Simulation summary

Crystal  Symmetry  System  Functional  Remark  Result  measured
VBi$_{2}$SbO$_{8}$  I-4, No. 82  -  GGA-PBE  -  hole effective mass m$_{h}$* harmonically averaged over directions 1.296 m₀  -
RbCl  Pm-3m  +3.6% uniaxial strain along [110]  GGA-PBE  without LO-TO splitting  ω$_{max}$(Γ) 96 cm-1  RbCl (Fm-3m): highest zone-centre phonon = 118 cm⁻¹ (film, far-infrared transmission)
SnSiO$_{4}$  F-43m, No. 216  -  rigid-ion Morse (force field)  -  bulk elastic modulus 97 GPa  -
HfSiC$_{2}$  Cm, No. 8  -  PET-MAD-S 1.6 (machine-learned potential)  -  G$_{H}$ 116.2 GPa; aggregate Young's modulus Y (VRH) 290.2 GPa  -
TaC  P3m1  at 4.5 GPa  GGA-PBE  -  calculated E$_{gap}$ 0.0 eV  -
Ga$_{2}$MnTi  Cmmm, No. 65  -  r²SCAN  -  total magnetic moment per atom 0.7 Bohr magnetons per atom  -
NbTaSeSTe$_{2}$  P3m1, No. 156  at 8 GPa  rev-vdW-DF2  -  atomic volume 21 Å^3/atom  -
AlYO$_{3}$  I4/mcm, No. 140  -  GGA-PBEsol  -  softest optical mode frequency at q = 0 (negative if unstable) -171.0 cm-1; average ε$_{∞}$ 4.369  AlYO3 (orthorhombic distorted perovskite (Pbnm), Pnma): electronic permittivity = 3.677 (single crystal, along a, 300 K, spectroscopic ellipsometry)
In2GaPAs2  Immm  at 1 GPa  GGA-PBEsol  -  DOS within ~0.2 eV of E$_{F}$ 0.524 states/eV per atom  -
In$_{2}$GeSiO$_{7}$  C2/m, No. 12  C2/m ordered phase, 0% dissimilar pairs  r²SCAN  -  volumetric mass density 5.334 g cm⁻³; mean nearest-neighbour (NN) spacing 1.763 angstrom; lattice constant a 10.48 angstrom; b-axis length 8.740 angstrom; c-axis lattice parameter 6.689 angstrom; lattice parameter β (conventional cell) 116.0 degrees  -
GeSi$_{3}$  P3m1, No. 156  -1.6% uniaxial strain parallel to [0001]  GGA-PBEsol  without LO-TO splitting  ω$_{max}$(Γ) 493 cm-1  Si0.75Ge0.25 (diamond-type random alloy, Fd-3m): highest zone-centre phonon = 502 cm⁻¹ (film, 300 K, Raman scattering)
TaTiCN  P3m1, No. 156  -  GGA-PBEsol  -  product of resistivity and electron mean free path in the ab plane 8.753 10⁻¹⁶ Ω m²; ρ × λ parallel to the c axis 13.92 10⁻¹⁶ Ω m²  -